Q: What does SevenNet-0 (machine-learned potential) give for MgHf2O5 [Cmcm] (+0.5% biaxial strain in the (010) plane)?
A: The V/N is 13.6 Å³ per atom.

Q: What does PBEsol give for PtAg3 [Pm-3m] (+1.5% biaxial strain in the (001) plane)?
A: The V/N is 16.2 Å³ per atom.

In experiments on YTe (Fm-3m), the volume is 28.57 Å³/atom (diffraction).
Q: What does PET-OMAD-S (machine-learned potential) give for cubic YTe [F4̄3m, no. 216]?
A: The V/N is 38.7 Å³ per atom.

Experiment gives AlPO4 (P3121) a volume of 12.89 Å³/atom (diffraction).
Q: What does PBE give for berlinite AlPO₄ [P3₁21, no. 152]?
A: The V/N is 13.8 Å³ per atom.

Task: estimate the PBEsol result for orthorhombic ordered Hf₀.₇₅Zr₀.₂₅O₂ [Pmm2, no. 25].
Answer: V/N 10.9 Å³ per atom

Q: What does PBE give for cubic AgCu₂Sn [F4̄3m, no. 216]?
A: The V/N is 16.5 Å³ per atom.

Q: What does PBEsol give for tetragonal PbSnSeTe [P4/mmm, no. 123] (-1% axial strain in the [110] direction)?
A: The V/N is 29.8 Å³ per atom.

Q: What does PBEsol give for orthorhombic Ti₅NiBSi₂ [Amm2, no. 38] (+1% equibiaxial strain in (001))?
A: The V/N is 13.6 Å³ per atom.

As measured, Sb2Te3 (R-3m) has a volume of 31.97 Å³/atom (302 K, diffraction).
Q: What does SevenNet-0+D3(BJ) (machine-learned potential) give for rhombohedral Sb₂Te₃ [R3̄m, no. 166]?
A: The V/N is 31.3 Å³ per atom.

Task: estimate the PBEsol result for Fe2Mn3Ni3 [Pmmm] (remark: doubtful).
Answer: V/N 10.7 Å³ per atom

In the lab, C (Fd-3m) shows a volume of 5.67 Å³/atom (313 K, diffraction).
Q: What does GFN1-xTB (tight binding) give for C [R-3m] (started as R-3m (form 2))?
A: The V/N is 8.6 Å³ per atom.

Measurements on NaF (Fm-3m) find a volume of 12.49 Å³/atom (341 K, diffraction).
Task: estimate the RPBE result for rock salt NaF [Fm3̄m, no. 225].
Answer: V/N 14.1 Å³ per atom

Q: What does PET-OMAD-S+D3(BJ) (machine-learned potential) give for orthorhombic ordered Zr₀.₅Ti₀.₅NI [Pmm2, no. 25]?
A: The V/N is 20.7 Å³ per atom.

Q: What does PET-MAD-S 1.6 (machine-learned potential) give for hexagonal K₅AgTe₃ [P6̄2m, no. 189] (pressure: 0.5 GPa)?
A: The V/N is 41.7 Å³ per atom.

Task: estimate the PBEsol result for L21 ZnCo₂Ge.
Answer: V/N 11.4 Å³ per atom

Task: estimate the PET-MAD-S 1.6 (machine-learned potential) result for rhombohedral Na₄PtPdF₁₂ [R3̄m, no. 166].
Answer: V/N 13.2 Å³ per atom

Task: estimate the PET-OMAD-S (machine-learned potential) result for hexagonal V₂WC₃ [P6̄2c, no. 190].
Answer: V/N 9.4 Å³ per atom

Task: estimate the PET-MAD-S 1.6 (machine-learned potential) result for tetragonal NbNi₉Al₂ [P4/mmm, no. 123] (+1.5% axial strain in the [100] direction).
Answer: V/N 11.4 Å³ per atom

Q: What does PBEsol give for cubic HgCr₂S₄ [Fd3̄m, no. 227]?
A: The V/N is 18.8 Å³ per atom.

Q: What does LDA give for LiFeF3 [Cmc21] (+2.4% biaxial strain in the (001) plane)?
A: The V/N is 10.0 Å³ per atom.

Q: What does PBEsol give for orthorhombic Ti₂CrN₃ [Immm, no. 71] (+0.8% equibiaxial strain in (001))?
A: The V/N is 9.1 Å³ per atom.

Q: What does MACE-MPA-0 (machine-learned potential) give for rhombohedral ordered Hg₀.₈Zn₀.₂Se [R3m, no. 160] (+1% axial strain in the [0001] direction)?
A: The V/N is 29.6 Å³ per atom.

Task: estimate the SevenNet-l3i5 (machine-learned potential) result for rhombohedral ordered Ge₁.₅Sn₁.₅N₄ [R3̄m, no. 166].
Answer: V/N 12.0 Å³ per atom

Q: What does PBE give for trigonal Ag₃Bi₂SbSe₆ [P3̄m1, no. 164]?
A: The V/N is 24.9 Å³ per atom.

Task: estimate the PET-OMat-S (machine-learned potential) result for HgZnS2 [P63mc].
Answer: V/N 23.4 Å³ per atom

Q: What does r²SCAN give for trigonal HfMoSi₂C₄ [P3m1, no. 156] (-1% equibiaxial strain in (0001))?
A: The V/N is 12.2 Å³ per atom.

When LaAlO3 (Pm-3m) is measured, the volume is 11.08 Å³/atom (diffraction).
Task: estimate the TPSS result for cubic LaAlO₃ [Pm3̄m, no. 221].
Answer: V/N 10.9 Å³ per atom

Task: estimate the PET-OMat-S (machine-learned potential) result for La3Pt2 [R-3].
Answer: V/N 28.2 Å³ per atom

Task: estimate the PBE+U result for Sr2HfSnO6 [I4/m].
Answer: V/N 14.0 Å³ per atom

Q: What does GFN1-xTB (tight binding) give for trigonal Ge₂Si [P3m1, no. 156]?
A: The V/N is 23.5 Å³ per atom.

Task: estimate the LDA result for hexagonal ordered MoS₀.₅Se₀.₅Te [P6̄m2, no. 187] (P6̄m2 configuration, 0% heteroatomic pairs).
Answer: V/N 20.7 Å³ per atom

Task: estimate the r²SCAN+D3(BJ) result for trigonal ordered WS₁.₅Se₀.₅ [P3̄m1, no. 164] (P3̄m1 configuration, 5% heteroatomic pairs).
Answer: V/N 18.6 Å³ per atom